First-principles data

DFT (PBE) run on AlIn₂Sc₃N₆ in C2/m, +1.5% biaxial strain in the (001) plane finished: lattice constant a = 14.04 Å, lattice constant b = 3.265 Å, lattice constant c = 6.319 Å, density = 5.577 g/cm³, mean distance to the nearest neighbour = 2.207 Å, shortest distance from In to its first shell of neighbours = 2.297 Å
SevenNet-l3i5 (machine-learned potential) run on FePb₂I₆ in Fm3̄m finished: energy of formation = -0.28 eV/atom
PBE+U run on CrCuTl₄F₈ in P4/mmm finished: lattice constant a = 4.090 Å, lattice constant c = 15.29 Å
PET-MAD-S 1.6 (machine-learned potential) run on TiO₂ in Fd3̄m, -2.4% uniaxial strain along [001] finished: volume = 24.1 Å³/atom; vs measured: unstrained TiO2 (P42/mnm): volume 10.38 Å³/atom (diffraction)